formula; space group; functional; computed band gap [eV]; measured
As2Te5; Fdd2; HSE06; 1.42; -
Co7Mo6 μ phase; -; r2SCAN; 0.00; -
HgRb4S3; Cc; HSE06; 2.73; -
SbSiTe3; R-3; G0W0 with spin-orbit coupling; 0.79; band gap = 0.6 eV (powder, optical absorption edge)
rhombohedral Sb; R-3m; HSE06 with spin-orbit coupling; 0.00; Sb (amorphous): band gap = 0.1 eV
CrO4Pt; Cmmm; HSE06; 0.17; -
wadeite (K2O9Si3Zr); -; r2SCAN+rVV10; 5.61; -
La2SrTe4; I-42d; HSE06; 1.90; -